DFT results

- CoCuP₂O₇ (space group P1, No. 1): r2SCAN+U volume per atom 11.0 A^3/atom; vs lab value: volume = 10.79 Å³/atom (293 K, diffraction)
- SnGe₂Si(116) (space group I4̄2d, No. 122): r²SCAN (remark: may be polar) surface formation energy 1.08 J m⁻²